## trigonal ordered Sn0.125Si0.875 (P3m1, trigonal), +1.2% uniaxial strain along [0001]
DFT (PBEsol) results
cell volume per atom: 22 Å^3/atom

## tetragonal ordered W0.5Mo0.5O3 (P4mm, tetragonal)
DFT (LDA) results
remark: doubtful: the gap is so narrow that the bands may be crossed or inverted
calculated bandgap: 0.1 eV

## ZnSiSb2 (P3m1)
DFT (PBE) results
electronic density of states near the Fermi level (within about 0.2 eV): 0.294 states/eV per atom
average band velocity magnitude at EF: 3.815 10⁵ m/s

## hexagonal Ni2In (P63/mmc)
DFT (PBE) results
formation energy per atom: 0.0 eV per atom

## rhombohedral Bi2RuFeO6 (R3, rhombohedral), -1.5% uniaxial strain along [0001]
DFT (LDA) results
electronic density of states near the Fermi level (within about 0.2 eV): 0.779 states/eV per atom
spin polarization ratio near the Fermi energy: 13.72 %
maximum local spin moment: 3.522 μB

## tetragonal Fe2Co3Ni3 (P-4m2, tetragonal)
SevenNet-0 (machine-learned potential) results
bulk modulus B0: 164 GPa

## rocksalt AlN, at 10 GPa
MEAM (force field) results
cell volume per atom: 8 Å^3/atom
measured: AlN (P63mc) at ambient pressure: volume = 10.43 Å³/atom (diffraction)

## CdTe, -2.4% biaxial strain in the (001) plane
PET-OMAD-S (machine-learned potential) results
remark: without LO-TO splitting
highest phonon wavenumber at q = 0 (without LO–TO splitting): 151 cm^-1
measured: unstrained CdTe (F-43m): highest zone-centre phonon = 141 cm⁻¹ (Raman scattering)

## orthorhombic Al3P2As (Imm2, orthorhombic), +1.6% biaxial strain in the (001) plane
DFT (LDA) results
static relative permittivity: 11

## trigonal SiC2 (P-3m1, trigonal), -1% biaxial strain in the (0001) plane
Tersoff (force field) results
cell volume per atom: 9 Å^3/atom

## zincblende CdS (F-43m, cubic)
PBE+D4 results
formation energy per atom: -0.7 eV per atom
measured: formation enthalpy = -147.6 kJ/mol (powder, 298 K, oxide melt drop solution calorimetry)

## Pt (Fm-3m)
DFT (PBEsol) results
remark: doubtful
single-crystal elastic constant C11: 364.1 GPa
single-crystal elastic constant C12: 256.8 GPa
measured: C11 = 346.7 GPa (single crystal, 300 K), C12 = 251 GPa (fcc)

## L12 TiCo3
PET-OMat-S (machine-learned potential) results
cell volume per atom: 11 Å^3/atom
measured: volume = 11.80 Å³/atom (diffraction)

## Pt3NiSi4 (P21/m), +3.6% shear strain between [100] and [010]
DFT (PBEsol) results
calculated bandgap: 0.0 eV

## monoclinic YPd3N2I2 (Cc, monoclinic), -3% biaxial strain in the (001) plane
DFT (PBE) results
cell volume per atom: 22 Å^3/atom

## hexagonal Ta2W3N5 (P-6m2, hexagonal), +2.4% biaxial strain in the (0001) plane, other dimensions held
TPSS results
electronic density of states near the Fermi level (within about 0.2 eV): 0.393 states/eV per atom